## Mo (space group Im-3m)
DFT-r2SCAN results
V/N: 15.7 Å³/atom
experimental value: volume = 15.57 Å³/atom (diffraction)

## CdGaAsS (space group Pmn21)
r²SCAN+rVV10 results
V/N: 23.6 Å³/atom

## orthorhombic Ti2MoC3 (space group #71)
DFT-r2SCAN results
V/N: 10.1 Å³/atom

## tetragonal NbFeRuAl (space group #129)
DFT-r2SCAN results
V/N: 13.7 Å³/atom

## trigonal CmMnCo2Sn2 (space group #164)
DFT-r2SCAN results
V/N: 18.9 Å³/atom

## monoclinic MnV5O12 (space group #6)
r²SCANh results
V/N: 9.6 Å³/atom

## CrTaO4 (space group P42/n)
r²SCAN+U results
V/N: 13.5 Å³/atom

## CsHf2Zr4As4Te4 (space group P2/m)
DFT-r2SCAN results
V/N: 28.2 Å³/atom

## trigonal WAlGe (space group #153)
DFT-PBEsol results
V/N: 14.8 Å³/atom

## trirutile V2WO6
r²SCAN+U results
V/N: 10.7 Å³/atom
experimental value: volume = 10.55 Å³/atom (diffraction)

## monoclinic Ti3W (space group #11)
DFT-r2SCAN results
V/N: 16.8 Å³/atom

## MgHgIn2 (space group P4/mmm)
r²SCAN+rVV10 results
V/N: 22.9 Å³/atom